DFT (PBE) predicts that a sheet of NbWTe4 (Pmn21) (1 layer) has a vacuum work function of 4.61 eV.

PET-MAD-S 1.6+D3(BJ) (machine-learned potential) gives the (11-20) surface of trigonal InAl2BP4 (#156) (d_slab = 3.8 Å) a surface formation energy of 0.56 J m-2.

Experimentally, CdS (Fm-3m) has a = 5.464 Å (powder). Experimentally, CdS (P63mc) has a density of 4.82 g/cm³ (300 K). DFT (PBEsol) gives NaCl-type CdS a length of lattice vector a of 5.406 Å, a mass density of 6.075 g/cm^3, an average nearest-neighbor distance of 2.703 Å and a shortest interatomic distance of 2.703 Å.

SCAN gives Ca substituting for Na in NaHF2 (I4/mcm) (1 in 8) (remark: doubtful: it includes the strain energy of another functional's geometry) a substitution energy of 1.20 eV.

HSE06 hybrid DFT predicts that a neutral O interstitial defect (O_i) in tetragonal ReNCl4 (#79) (24-atom host supercell) has a calculated largest eigenvalue gap in the neighborhood of the Fermi level of 1.550 eV and a calculated E_LUMO − E_HOMO of 1.550 eV.

SCAN predicts that orthorhombic ordered Hf0.5Ti0.5Si (#31) has an electronic DOS in a window of about ±0.4 eV centered on the Fermi energy of 0.320 states/eV per atom.

PET-OMAD-S (machine-learned potential) gives Ca2N (R-3m) a heat of formation of -0.84 eV per atom.

DFT (PBEsol) gives the (0001) surface of trigonal Co2AlSi2 (#164) (d_slab = 18.5 Å) (remark: doubtful: it includes the strain energy of another functional's geometry) a surface formation energy of 1.85 J m-2.

PET-OMat-S (machine-learned potential) gives monoclinic Ti2MoNiSi4 (#6) a V/N of 14.3 A^3/atom.

RPBE predicts that the (010) surface of baddeleyite-type NbNO (P21/c) (10.0 Å film) has an EA of 2.21 eV.

PET-OMat-S (machine-learned potential) predicts that Ga on the Sn site (Ga_Sn) in trigonal SnSi2Ge3 (#156) (on 1 of 4 sublattice sites) has a substitution energy of -0.15 eV.

DFT (PBE) gives a sheet of YCI (C2/m) (2 layers) a vacuum work function of 4.35 eV.

As measured, bulk Fe (phase not stated) has a band gap of 0 eV (a metal, no gap). DFT (PBE) gives the (111) surface of Fe (Fm-3m) (11.8 Å film) (remark: doubtful) a calculated E_gap of 0.00 eV.

DFT (PBE) gives a neutral vacancy on the In sublattice (V_In) (next to 1 As and 3 P) in CuPt-ordered InP0.5As0.5 (28-atom host supercell) a calculated E_LUMO − E_HOMO of 0.000 eV.

DFT (PBEsol) gives the (11-20) surface of trigonal ordered In0.5Al0.5Sb (#156) (d_slab = 6.8 Å) an ionisation energy of 4.99 eV.

PW91 predicts that the (010) surface of orthorhombic ordered W0.5Mo0.5Ge0.5Si1.5 (#38) (d_slab = 9.1 Å) has an electronic DOS in a window of about ±0.2 eV centered on the Fermi energy of 0.475 states/eV per atom.

DFT (PBEsol) predicts that the (001) surface of monoclinic ordered Ga0.2Al0.8 (#12) (d_slab = 6.1 Å) has a surface formation energy of 1.06 J m-2.

SevenNet-l3i5 (machine-learned potential) gives the (010) surface of orthorhombic ordered Hf0.5Zr0.5O2 (#59) (d_slab = 7.2 Å) a surface formation energy of 0.89 J m-2.

HSE06@PBE gives Bi substituting for Ta in Li2TaNbO6 (Amm2) (1 in 4) a calculated E_LUMO − E_HOMO of 2.941 eV.

When Y2MgSe4 (Fd-3m) is measured, a = 11.571 Å (powder XRD). DFT (PBE) gives spinel Y2MgSe4 a mass density of 4.327 g/cm^3, an average nearest-neighbor distance of 2.691 Å, a length of lattice vector a of 11.67 Å and a mean Mg–neighbor distance (4 nearest neighbors) of 2.621 Å.

PET-OMat-S (machine-learned potential) gives monoclinic CoAl5 (#10) an incompressibility of 100 GPa.

r2SCAN meta-GGA gives a neutral vacancy on the C sublattice (V_C) in cubic Hf4CN3 (#221) (32-atom host supercell) an electronic DOS in a window of about ±0.4 eV centered on the Fermi energy of 0.306 states/eV per atom.

PBE0@PBE gives a (11-20) film of GeTe (about 10 Å thick) a calculated E_gap of 1.46 eV.

DFT (PBE) predicts that a neutral vacancy on the Ti sublattice (V_Ti) in FeB-type TiSi (32-atom host supercell) has an average outward movement of the atoms coordinating the defect site of -0.090 Å and a largest host-atom relaxation distance of 0.127 Å.

r2SCAN meta-GGA gives the (010) surface of monoclinic HfO2 (P21/c) (5.2 Å film) an ionisation energy of 4.06 eV.

PBE+D3(BJ) predicts that monoclinic HfPtTe4 (#12) has a heat of formation of -0.46 eV per atom.

DFT (PBE) gives orthorhombic LiAg3Pd2H4 (#38) an electronic DOS in a window of about ±0.2 eV centered on the Fermi energy of 0.133 states/eV per atom.

DFT (PBEsol) predicts that tetragonal SrAg2Si2 (#139) has an electronic DOS in a window of about ±0.4 eV centered on the Fermi energy of 0.301 states/eV per atom.

WC predicts that the (10-10) surface of NiAs-type CrSb (d_slab = 6.8 Å) (remark: doubtful: it includes the strain energy of another functional's geometry) has a surface formation energy of 1.19 J m-2.

DFT-LDA predicts that the (11-20) surface of rhombohedral VTiCN (#160) (d_slab = 5.8 Å) has a vacuum work function of 4.23 eV.

DFT (PBEsol) gives NiPd2Sb4 (Cm) an electronic DOS in a window of about ±0.4 eV centered on the Fermi energy of 0.476 states/eV per atom and a formation energy referenced to the C2/m phases of Ni3Sb4 and Pd3Sb4 of 12.85 meV per atom.

PBE+D3 predicts that a neutral vacancy on the Sn sublattice (V_Sn) (site 1 of 2) in orthorhombic ordered Sn0.75Si0.25O2 (#65) (vs. pure elements, 24 atoms/cell) (remark: doubtful: it includes the strain energy of another functional's geometry) has an E_f of 9.46 eV.